DFT results

Q: What does DFT-PBEsol give for SrCaF<sub>4</sub> in P4/mmm?
A: The lattice parameter a is 3.950 Å, the c-axis lattice parameter is 5.624 Å, the calculated density is 3.855 g/cm3, the average distance from each atom to its closest neighbor is 2.399 Å and the shortest interatomic contact is 2.385 Å.

Task: estimate the DFT-PBE result for V<sub>O</sub><sup>0</sup> (next to 1 Be) in BeCo<sub>2</sub>O<sub>3</sub> in Imm2 (30-atom cell, from the pure elements).
Answer: formation energy E<sub>f</sub> 3.81 eV

Task: estimate the PBEsol0 result for Li<sub>C</sub> (site 1 of 2) in graphite (carbon) in P6<sub>3</sub>/mmc (1 in 48) (remark: doubtful: the moment doesn't fit the electron count, so bands are partly filled on this k-mesh).
Answer: calculated E<sub>LUMO</sub> − E<sub>HOMO</sub> 0.000 eV, total spin moment per cell 1.5 μ_B and maximum atom-resolved spin moment 0.225 μ_B

Q: What does DFT-r2SCAN give for V<sub>Ag</sub><sup>0</sup> in silver(II) oxide in P4<sub>2</sub>/mmc (32-atom cell)?
A: The D(E) averaged from about 0.4 eV below to about 0.4 eV above E<sub>F</sub> is 0.458 states/eV per atom.

Task: estimate the PBE+D3(BJ) result for Al<sub>Si</sub> (site 3 of 3) in silica in C2 (1 in 8).
Answer: total spin moment per cell 1 μ_B and maximum atom-resolved spin moment 0.184 μ_B

Task: estimate the DFT-PBE result for a (11-20)-oriented surface of HfNbN<sub>2</sub> in P-6m2 (6.1 Å film).
Answer: D(E) averaged from about 0.2 eV below to about 0.2 eV above E<sub>F</sub> 0.499 states/eV per atom

Q: What does DFT-PBEsol give for a (11-20)-oriented surface of InAlN<sub>2</sub> in P3m1 (5.0 Å film)?
A: The average distance from each atom to its closest neighbor is 1.904 Å, the extent of the slab's atomic coordinates along the surface normal is 3.592 Å and the shortest interatomic contact is 1.809 Å.

Task: estimate the HSE06@PBE result for a free-standing 2D crystal of tetragonal lead(II) oxide (1 layer).
Answer: calculated energy band gap 3.63 eV
Experiment gives bulk PbO (tetragonal alpha-PbO (litharge), P4/nmm) a band gap of 1.8 eV (single crystal, reflectivity).

Q: What does RPBE give for Pb substituting for Sc (next to 4 S and 2 Se) in a sheet of Sc4S3Se3 (1 in 8) (remark: doubtful: it includes the strain energy of another functional's geometry)?
A: The energy of substitution is 4.12 eV.

Task: estimate the r2SCAN+D3(BJ) result for I<sub>Te</sub><sup>0</sup> in bismuth telluroiodide in P3m1 (27-atom cell).
Answer: average outward breathing displacement of the defect's nearest neighbours 0.111 Å and maximum host-atom displacement 0.111 Å

Q: What does MACE-MPA-0+D3(BJ) (machine-learned potential) give for Sb2Te3 in Pnma?
A: The Voigt–Reuss–Hill shear modulus is 9.33 GPa, the Hill Young's modulus E<sub>H</sub> is 24.80 GPa and the Poisson's ratio (Hill) is 0.329.
Experiment gives Sb2Te3 (R-3m) a shear modulus of 18 GPa (polycrystal, 300 K, resonant ultrasound) and a Young's modulus of 45 GPa (polycrystal, 300 K, resonant ultrasound).

Q: What does DFT (LDA) give for V<sub>Ge</sub><sup>0</sup> (next to 2 Ge and 2 Si) in Ge<sub>5</sub>Si in Cm (30-atom cell) (remark: doubtful)?
A: The total spin moment per cell is 0.017 μ_B.

Q: What does DFT-PBE give for a (0 1 0)-oriented surface of brookite (titanium dioxide) (9.3 Å film)?
A: The surface energy σ is 0.80 J m⁻².
In the lab, TiO2 (brookite, Pbca) shows a mean surface energy of 1 J/m² (calorimetry).

Task: estimate the DFT-PBEsol result for a film, in (11-20) orientation, of ThPb (about 9 Å thick, with Ge for the outermost Pb).
Answer: work function 3.15 eV

Q: What does DFT-r2SCAN give for the (110) surface of zircon-type ScPO4 in I41/amd (9.4 Å film)?
A: The calculated E<sub>g</sub>^dir is 4.633 eV.

Q: What does DFT-PBEsol give for a (1 0 0)-oriented surface of MnFeNi<sub>2</sub> in I-4m2 (7.1 Å film)?
A: The magnetic moment is 1.97 μ_B/atom.

Q: What does SevenNet-0 (machine-learned potential) give for tetragonal silver indium selenide?
A: The V/N is 29.1 Å³/atom.
When AgInSe2 (I-42d) is measured, the volume is 27.27 Å³/atom (diffraction).

Task: estimate the MACE-MPA-0 (machine-learned potential) result for Li<sub>4</sub>ZrTiO<sub>6</sub> in C2.
Answer: shear sound speed (polycrystalline) 4.373 km s⁻¹ and Θ<sub>D</sub> (elastic) 677.0 K

Q: What does DFT-PBEsol give for Sr<sub>2</sub>TiSnO<sub>6</sub> in I4/m (remark: doubtful: the cell and its end members may not have kept one structure)?
A: The energy of mixing ΔE<sub>mix</sub> (reference states: SrTiO<sub>3</sub> and SrSnO<sub>3</sub>, both in space group I4/mcm) is 4.632 meV atom⁻¹.

Q: What does r2SCAN+rVV10 give for In<sub>Ge</sub> in SnGeO<sub>4</sub> in Cmmm (1 in 4)?
A: The energy of substitution is 2.16 eV.

Q: What does DFT-PBE give for a (11-20)-oriented surface of Ni<sub>2</sub>AsBi in P-6m2 (3.8 Å film)?
A: The D(E) averaged from about 0.2 eV below to about 0.2 eV above E<sub>F</sub> is 0.585 states/eV per atom.

Task: estimate the DFT-r2SCAN result for Lu<sub>8</sub>Te in P-62m.
Answer: V/N 28.4 Å³/atom
Experiment gives it a volume of 28.74 Å³/atom (diffraction).

Q: What does DFT-r2SCAN give for Mo substituting for Nb (site 1 of 3) in TaNb2P3 in C2 (8.33% Mo)?
A: The lattice parameter a is 4.701 Å, the lattice parameter b is 11.43 Å, the c-axis lattice parameter is 7.431 Å, the ⟨d⟩ from the doped site to its 6 NNs is 2.507 Å and the per-atom volume change ΔV/V<sub>0</sub> is -0.513 %.

Q: What does DFT-r2SCAN give for a neutral O vacancy (next to 2 Fe and 1 Sb) in FeSbO4 in F222 (36-atom cell)?
A: The average outward breathing displacement of the defect's nearest neighbours is 0.033 Å and the maximum host-atom displacement is 0.184 Å.

Q: What does PET-OMat-S (machine-learned potential) give for V<sub>B</sub><sup>0</sup> in AlB2-type hafnium diboride in P6/mmm (24-atom cell, Hf-rich)?
A: The formation energy E<sub>f</sub> is 1.52 eV.

Q: What does SevenNet-0 (machine-learned potential) give for a (0 1 0)-oriented surface of SiGe<sub>2</sub>N<sub>4</sub> in P2<sub>1</sub>/m (7.6 Å film)?
A: The surface energy σ is 2.03 J m⁻².

Task: estimate the LDA (VWN) result for C substituting for N (next to 5 Sc and 1 Y) in Y2Sc2InN5 in I4/mmm (20% C) (remark: doubtful).
Answer: total spin moment per cell 0.395 μ_B and maximum atom-resolved spin moment 0.177 μ_B

Task: estimate the optB88-vdW result for a (0 0 1)-oriented surface of NiSeS in P2<sub>1</sub>/c (5.7 Å film) (remark: doubtful: it includes the strain energy of another functional's geometry).
Answer: surface energy σ 0.35 J m⁻²

Q: What does DFT (LDA) give for Ca3Ag3As2P in P-62m?
A: The ΔH<sub>f</sub> is -0.86 eV atom⁻¹.

Task: estimate the EAM (force field) result for CoNi2 in P-3m1.
Answer: V/N 11.1 Å³/atom

Task: estimate the PBEsol+D3 result for Bi<sub>Te</sub> in magnesium telluride in F-43m (1 in 16).
Answer: total spin moment per cell 0.995 μ_B and maximum atom-resolved spin moment 0.191 μ_B

Q: What does HSE06@PBE give for a free-standing 2D crystal of Sn<sub>2</sub>Ge<sub>2</sub>SeS<sub>7</sub>?
A: The calculated energy band gap is 1.56 eV.